Calculated properties

Np$_{3}$Se$_{4}$ (space group I$\bar{4}$3d) by MVS => density of states within about 0.4 eV of the Fermi level 0.448 states/eV per atom, spin polarisation near the Fermi level 56.56 %, largest spin moment on one atom 4.076 μB
C4H5NO4S (space group P-1), -1% biaxial strain in the (100) plane by rVV10 => volume 9.9 Å³ per atom [expt.: unstrained C4H5NO4S (P-1): volume = 10.29 Å³/atom (150 K, diffraction)]
Ba$_{2}$In$_{7}$Sn (space group P$\bar{4}$m2), at 1 gigapascals by DFT (LDA) (remark: doubtful) => density of states within about 0.2 eV of the Fermi level 0.287 states/eV per atom
TiNiAl (space group P63/mmc) by DFT-HSE06 => computed band gap 0.00 eV
SrZrBiSbO8 (space group Cm) by DFT-HSE06 => density 6.425 g/cm³, mean distance to the nearest neighbour 2.041 Å, lattice constant a 6.863 Å, lattice constant b 7.248 Å, lattice constant c 6.625 Å, mean distance from the Bi site to its 4 nearest neighbours 2.085 Å
CO2 (space group P42/mnm), started as P42/mnm by DFT (LDA) (remark: doubtful: it includes the strain energy of another functional's geometry) => formation energy -1.41 eV per atom
triiron boride (space group I$\bar{4}$2m), ε$_{biax}$ = -1.2% in the (100) plane by DFT-HSE06 (remark: doubtful) => energy relative to the unstrained cell 2.070 meV/atom, mean in-plane stress, positive in tension -2.500 GPa
C$_{3}$Si (space group Pmma), ε$_{biax}$ = +4.5% in the (001) plane by SevenNet-l3i5 (machine-learned potential) (remark: doubtful: it relaxed to a cell whose proportions differ from the given one's by over 8%) => energy relative to the unstrained cell 25.45 meV/atom, mean in-plane stress, positive in tension 11.31 GPa
ZnAc2O4 (space group I4/mmm), -1% biaxial strain in the (001) plane by MACE-MPA-0+D3(BJ) (machine-learned potential) => volume 14.2 Å³ per atom
C$_{4}$H$_{6}$O$_{2}$S$_{2}$ (space group P$\bar{1}$) by r²SCAN+D4 => volume 10.6 Å³ per atom [expt.: volume = 10.92 Å³/atom (153 K, diffraction)]
Ti$_{2}$Ru$_{2}$CoCuAl$_{2}$ (space group P$\bar{4}$m2), P$\bar{4}$m2 ordering, 100% unlike pairs by DFT-r2SCAN => density of states within about 0.4 eV of the Fermi level 0.512 states/eV per atom
hexagonal WO3 (space group P6/mmm) by LAK => mean electron effective mass 0.31 electron masses [expt.: WO3 (P21/c): electron mass = 0.9 m_e (298 K, approximate value)]